DFT results

We ran r²SCAN on Ti4IrPt in P4/mmm and found that its ρ(300 K) is 19.0 μΩ·cm.
We ran GGA-PBEsol on YAlN2 in C2/m (remark: without LO-TO splitting) and found that its maximum zone-center phonon frequency (no LO-TO splitting) is 792 1/cm.
When SrYZn in I4/mmm is calculated with GGA-PBEsol, the formation enthalpy is -0.09 eV/atom.
When Cu3VS2Te2 in Cmm2 is calculated with r2SCAN+SOC (remark: doubtful: it includes the strain energy of another functional's geometry), the formation enthalpy is -0.51 eV/atom.
When Ba2PtCu in R3m is calculated with GGA-PBEsol, the bulk modulus K is 20 GPa.
We ran r2SCAN+rVV10 on Ba4Zn4SiGePb2 in Imm2 and found that its formation enthalpy is -0.51 eV/atom.
When K2AlF5 in P4/mmm is calculated with r2SCAN+D3(BJ)-ATM, the volume per atom is 15.8 Å3/atom. When it is measured, the volume is 16.45 Å³/atom (diffraction).
We ran GGA-PBEsol on MgHf2Pd3 in P4/mmm and found that its bulk resistivity × MFP, c direction is 17.23 10⁻¹⁶ Ω m².
When Al2B4As3Sb3 in P3m1 is calculated with r2SCAN+SOC, the volume per atom is 19.0 Å3/atom.
We ran DFT-LDA on NbWSiC3 in P3m1 (-0.8% biaxial strain parallel to (10-10)) and found that its calculated electronic band gap is 0.00 eV.
We ran optB88-vdW on zircon-type lutetium phosphate and found that its calculated min. direct gap is 5.920 eV. Experimentally, it has an optical gap of 8.6 eV (host exciton creation energy).
When Cs2OsO2Cl4 in C2/m is calculated with r²SCAN, the frequency of the lowest Γ-point optical mode (negative values denote imaginary frequencies) is 31.23 1/cm, the relative permittivity εr (electronic contribution, averaged over directions) is 2.994 and the long-wavelength index of refraction (isotropic average) is 1.730.
When ScInW2N6 in Pm is calculated with r²SCAN, the frequency of the lowest Γ-point optical mode (negative values denote imaginary frequencies) is 56.92 1/cm.
When AgAl4 in I4/mmm is calculated with r²SCAN, the volume per atom is 16.2 Å3/atom.
When Rh2Sn3Ge in Fmm2 is calculated with rev-vdW-DF2, the calculated electronic band gap is 0.00 eV.
We ran r²SCAN on AgCuCl6 in P312 and found that its mass density is 3.739 g/cm3, its ⟨dNN⟩ is 2.353 Å, its a is 5.929 Å, its lattice parameter c is 5.604 Å and its ⟨d⟩ from the Cl site to its 2 NNs is 2.418 Å.
When TaW2N3 in R32 is calculated with PET-OMAD-S (machine-learned potential), the formation enthalpy is -0.68 eV/atom.
When Mg2SnSiO6 in R3 is calculated with PBEsol+D3(BJ), the electron effective mass is 0.36 m0.
When Sr2ZnO2Cl2 in I4/mmm is calculated with r²SCAN, the formation enthalpy is -2.57 eV/atom.
When ZnAlAsS in R3m is calculated with GGA-PBEsol, the frequency of the lowest Γ-point optical mode (negative values denote imaginary frequencies) is 69.77 1/cm, the lattice thermal conductivity at room temperature, averaged over x, y and z is 17.27 W/mK, the 300 K lattice thermal conductivity (LTC) transverse to the c axis is 17.33 W/mK, the c-axis κ_lat at room temperature is 17.15 W/mK and the average lattice thermal conductivity of the isotopically pure crystal at room temperature is 17.79 W/mK.
We ran SOGGA on HgCd4SSe4 in R3m (lattice parameters set to HgZn4SSe4 values) and found that its calculated min. direct gap is 0.277 eV.
We ran GGA-PBEsol on BaCdOSe in P63mc (+0.75% biaxial strain in the (0001) plane) (remark: without LO-TO splitting) and found that its maximum zone-center phonon frequency (no LO-TO splitting) is 497 1/cm.
We ran HISS on Sc6Co3NiZn2 in I4mm and found that its calculated electronic band gap is 0.00 eV.
When KMgBiCl6 in P312 is calculated with HSE, the calculated electronic band gap is 4.94 eV.